| compound | space group | system | method | remark | net moment [μB/atom] | experiment |
|---|---|---|---|---|---|---|
| tetragonal CrPt4 | I4/m | - | WC | not the ground state | 0.43 | - |
| cubic CaCe2O4 | Fd-3m | - | BEEF-vdW | - | 0.29 | - |
| MnN2Se2 | C2/m | spins parallel | HSE12 | - | 0.60 | - |
| tetragonal Sr2Co4CuSb3 | P-4m2 | constrained to the Sr2Rh4CuSb3 lattice | DFT-r2SCAN | - | 0.67 | - |
| tetragonal Ag2Cu2O3 | I41/amd | pressurized to 9 GPa | WC | doubtful | 0.04 | - |
| orthorhombic CrBrI2 | Amm2 | - | r2SCAN+rVV10 | not the ground state | 0.75 | - |
| hexagonal cobalt monoxide (CoO) | P63mc | - | DFT (LDA) | not the ground state | 0.43 | - |
| monoclinic FePd2Co2Pt4 | Cm | constrained to the FeCu2Co2Pt4 lattice | DFT-PBEsol | - | 0.93 | - |
| MnRh2Ga | Fm-3m | spins parallel | r2SCAN-L | - | 1.07 | - |
| ZrMnGe | P-62m | spins 120° order | DFT (LDA) | doubtful: it relaxed to a cell whose proportions differ from the given one's by over 8% | 0.00 | - |
| trigonal VMo2TaSe8 | P3m1 | - | DFT-HSE06 | - | 0.08 | - |
| orthorhombic ScFeC2 | Amm2 | biaxial ε∥ = -0.8%, (001) plane | DFT-HSE06 | - | 0.43 | - |
| Fe2PtNi5 | Cmmm | - | WC | - | 1.19 | - |
| tetragonal RbMnSe2 | I-4m2 | - | DFT-PBEsol | - | 1.00 | - |
| rhombohedral La3Co7Pd2 | R-3m | constrained to the La3Ir7Pd2 lattice | DFT (LDA) | - | 0.66 | - |
| cubic RuNiCoGa | F-43m | - | DFT-PBEsol | - | 0.51 | - |
| tetragonal Fe2TlSe2 | I4/mmm | - | DFT-PBEsol | - | 1.11 | - |
| tetragonal LaMn2GeSi | I4mm | antiferromagnetic order between adjacent (100) planes | mBEEF | - | 0.00 | - |
| trigonal praseodymium oxysulphide (Pr2O2S) | P-3m1 | - | r2SCAN+SOC | - | 0.79 | - |
| monoclinic Co2Pt2Ni3 | Cm | - | r2SCAN+rVV10 | - | 1.00 | - |
| orthorhombic Co6RhNi | Pmm2 | - | DFT (LDA) | - | 1.34 | - |
| orthorhombic ScCo2Ga | Cmcm | constrained to the ScPt2Ga lattice | DFT-PBEsol | - | 0.47 | unstrained ScCo2Ga (Fm-3m): saturation moment per atom 0.125 μB (at 4.2 or 5 K) |
| NaPrRuH6 | F-43m | - | DFT-HSE06 | - | 0.22 | - |
| hexagonal manganese ditelluride (MnTe2) | P63mc | - | DFT (LDA) | - | 0.97 | - |
| cubic TaCoNiTi | F-43m | - | r2SCAN+SOC | - | 0.83 | - |
| tetragonal Cr5AlSi4 | P4/mmm | - | DFT-r2SCAN | - | 1.03 | - |
| orthorhombic Mn2HfWO8 | Cmmm | - | DFT-HSE06 | - | 0.67 | - |
| rhombohedral NiGeO3 | R-3 | R-3 ordering, 62% unlike pairs | Hartree-Fock | not the ground state | 0.40 | - |
| orthorhombic HoSCl | Pmmn | - | HSE06+D3(BJ) | - | 1.33 | - |
| orthorhombic copper manganese tin sulfide (Cu2MnSnS4) | Fmm2 | - | DFT-r2SCAN | - | 0.00 | Cu2MnSnS4 (I-42m): saturation moment per atom 0.5875 μB (in a saturating field, 1.4 K, vibrating-sample magnetometry) |
| orthorhombic MnFe2 | Fmmm | - | DFT-PBEsol | - | 1.65 | - |
| Nb6Fe7 | R-3m | at 4 GPa | DFT-PBEsol | - | 0.48 | - |